First-principles data

Q: What does PBEsol+D3(BJ)-ATM give for MgHfIrTl [F-43m] (on the lattice of MgHfIrAl)?
A: The static permittivity is 28.

Task: estimate the GGA-PBEsol result for tetragonal GaZnTiTa [I-4m2, no. 119].
Answer: volume 15 Å³ per atom

Q: What does MACE-MPA-0+D3(BJ) (machine-learned potential) give for cubic MgBa₂SeO₆ [Fm-3m, no. 225]?
A: The longitudinal speed of sound in a polycrystal is 6.201 km/s, the transverse speed of sound in a polycrystal is 3.552 km/s and the elastic Debye temperature is 501.7 K.

Q: What does DFT-LDA give for rhombohedral Zn₅S₃SeTe [R3m, no. 160] (biaxial ε∥ = +3%, (10-10) plane)?
A: The calculated band gap is 0.0 eV.

Task: estimate the TASK result for monoclinic ZnTeO₄ [P2/c, no. 13] (biaxial ε∥ = +1.2%, (010) plane).
Answer: calculated band gap 2.2 eV

Q: What does r2SCAN meta-GGA give for monoclinic Ni₅Co [P2/m, no. 10]?
A: The volume is 11 Å³ per atom.

Task: estimate the GW (G0W0 from r2SCAN) result for bct Si [I4/mmm] (at 6 GPa).
Answer: calculated smallest direct gap 0.854 eV
Experimentally, Si (phase not stated) at ambient pressure has a smallest direct gap of 3.4 eV (4.2 K, at Γ point).

Q: What does r2SCAN+rVV10 give for monoclinic Cd₂PbRb₂Se₄ [C2/m, no. 12] (remark: doubtful)?
A: The hole mass (harmonic mean over directions) is 1.003 m_e.

Q: What does HISS give for tetragonal niobium arsenide (NbAs) [I4₁md, no. 109] (biaxial ε∥ = +1%, (110) plane)?
A: The calculated band gap is 0.0 eV.
Measurements on unstrained NbAs (I41md) find a band gap of 0 eV (a metal, no gap).

Task: estimate the SevenNet-0 (machine-learned potential) result for trigonal Zn₂Co₂Ge [P-3m1, no. 164].
Answer: elastic constant C44 34.47 GPa, Poisson's ratio (Hill average) 0.344, longitudinal speed of sound in a polycrystal 4.554 km/s, transverse speed of sound in a polycrystal 2.223 km/s and elastic Debye temperature 310.1 K

Task: estimate the r2SCAN meta-GGA result for Li2PdF3Cl [Amm2].
Answer: lowest optical phonon at the zone centre (negative if imaginary) -101.6 cm⁻¹

Task: estimate the HSE06 hybrid DFT result for monoclinic InAgAu₄ [C2/m, no. 12] (under uniaxial strain of -1.6% in the [001] direction).
Answer: calculated band gap 0.0 eV